NaCl-type YS / r²SCAN+rVV10 / shear modulus of elasticity: 50 GPa / modulus of elasticity in tension: 129 GPa [experimental value: shear modulus = 48.88 GPa (NaCl type, polycrystal), Young's modulus = 125.5 GPa (single crystal, isotropic average of ultrasonic single-crystal elastic constants)]
Cu3SbS4 (space group P-43m, #215) / r2SCAN meta-GGA / K_0: 77 GPa
Fe8Zn (space group I4/mmm, #139) / r2SCAN meta-GGA / maximum on-site magnetic moment: 2.81 μB / magnetic polarization J: 2.29 T / magnitude of the spin polarisation of the Fermi-level density of states: 50 % / min(E_non-FM) − E_FM: 232 meV per magnetic atom
Hf2AgN (space group Cmcm, #63), point defect V_N⁰, N-rich / r2SCAN meta-GGA / formation energy: 4.3 eV
Cu2MgIn2S5(100) surface (space group Cm, #8) / r²SCAN+rVV10 (remark: may be polar) / surface energy γ: 0.8 J/m2
Nb25S48 (space group Cm, #8) / r2SCAN meta-GGA / K_0: 46 GPa
SrPbO3 (space group Pnma, #62) / r²SCAN+rVV10 / ρ_calc: 7.26 g/cm^3 / energy above the lowest-energy combination of other phases: 95 meV per atom / energy of cohesion: 4.62 eV atom⁻¹ [experimental value: density = 7.828 g/cm³ (perovskite, from unit-cell volume)]
ZnTi4N3(0001) surface (space group P6_3/mmc, #194) / r2SCAN meta-GGA / surface energy γ: 1.9 J/m2
Zr2BN (space group I41/amd) / r2SCAN meta-GGA / shear modulus of elasticity: 148 GPa / modulus of elasticity in tension: 358 GPa
CdNi2O4 (space group I41/amd), (103) surface / r²SCAN+U+rVV10 / surface energy γ: 1.2 J/m2
AcVO3 (space group Pm-3m) / r²SCAN+rVV10 / ρ_calc: 8.79 g/cm^3 / energy above the lowest-energy combination of other phases: 5 meV per atom / energy of cohesion: 6.82 eV atom⁻¹ / density of states at the Fermi level: 0.21 per eV per atom
InGaSeS (space group R3m) / G0W0@r²SCAN (with r²SCAN's spin-orbit coupling added) / minimum vertical band gap from one-shot GW with spin-orbit coupling: 2.03 eV / computed energy of the minimum direct gap above E_g in G₀W₀ with SO coupling: 0.00 eV
TaNiAs(112) surface (space group Pnma, #62) / RPBE / DFT (RPBE) adsorption energy for H*: -0.771 eV
Cd3TeO6 (space group P2_1/c, #14) / r²SCAN+rVV10 / heat of formation: -1.4 eV atom⁻¹
AsTe (space group Fm-3m), (100) surface / r²SCAN+rVV10 / workfunction: 4.4 eV
Cu3NbTe2Se2 (space group Cmm2) / r2SCAN meta-GGA / heat of formation: -0.5 eV atom⁻¹